{"formula": "B1 HfN", "xc": "optB88-vdW", "remark": "doubtful", "mean Fermi velocity [10⁵ m/s]": 11.09}
{"formula": "B-type Gd₂O₃", "case": "-3.6% isotropic strain within the (001) plane", "xc": "GGA-PBEsol", "volume [Å³/atom]": 13.5, "expt.": "unstrained Gd2O3 (Ia-3): volume = 15.70 Å³/atom (diffraction)"}
{"formula": "tetragonal intermetallic CaTi₂Ga₂", "sg": "No. 129", "case": "in the unit cell of CaTi₂Pb₂", "xc": "GGA-PBE", "remark": "doubtful", "net moment [μB/atom]": 0.36}
{"formula": "GeSi2O6", "sg": "C222", "xc": "DFT-LDA", "volume [Å³/atom]": 14.4}
{"formula": "W2SeTe3", "sg": "Pm", "case": "+3% uniaxial strain along [010]", "xc": "DFT-LDA", "density of states within about 0.4 eV of the Fermi level [states/eV per atom]": 0.280}
{"formula": "SrHgTe2", "sg": "R-3m", "xc": "PET-MAD-S 1.6 (machine-learned potential)", "energy of formation [eV/atom]": -0.95}
{"formula": "monoclinic indium scandium aluminum nitride In₂ScAlN₄", "sg": "No. 8", "case": "uniaxial strain ε = +2% along [100]", "xc": "r2SCAN+rVV10", "calculated band gap [eV]": 1.59}
{"formula": "LuTaO4", "sg": "P-4m2", "xc": "GGA-PBEsol", "remark": "doubtful: it includes the strain energy of another functional's geometry", "energy of formation [eV/atom]": -3.24}